First-principles data

| crystal | space group | method | result | observed |
|---|---|---|---|---|
| CuMnO₂ | C2/m, no. 12 | r2SCAN | highest magnetic moment on any atom 3.26 μ_B; net magnetization 0.00 T; energy change from FM to the most stable non-FM ordering -49 meV per magnetic atom | ordered moment = 3.03 μB (for Mn, roughly, at 4 K, by neutron diffraction, on a powder) |
| YSbS₄ | P1̄, no. 2 | r2SCAN+rVV10 | first-stage gravimetric sulfur release capacity 4.7 % | - |
| YSb₃Te₆ | P2₁/m, no. 11 | r2SCAN | heat of formation -0.5 eV/atom | - |
| Tl₂SnSb₂S₆ | P3̄, no. 147 | r2SCAN+rVV10 | shear modulus G 17 GPa; E-modulus 43 GPa | - |